Formula	Space group	System	Functional	Remark	Result	experiment
CaWO4	P2/c	-	vdW-DF-cx	-	volume 13 Å³/atom	CaWO4 (I41/a): volume = 13.04 Å³/atom (298 K, diffraction)
Ca3PbSe4	Pmmm	-	r²SCAN	-	lattice constant a 4.239 Å; lattice constant b 6.011 Å; lattice constant c 8.517 Å; density 4.923 g/cm³; mean distance to the nearest neighbour 2.977 Å	-
RbBa2TaO5	Immm	under biaxial strain of +1.6% in the (010) plane	GGA-PBEsol	-	volume 18 Å³/atom	-
Sr3SSe2	P-3m1	+0.5% uniaxial strain along [1-100]	HSE06	without LO-TO splitting	highest zone-center phonon frequency 233 cm-1	-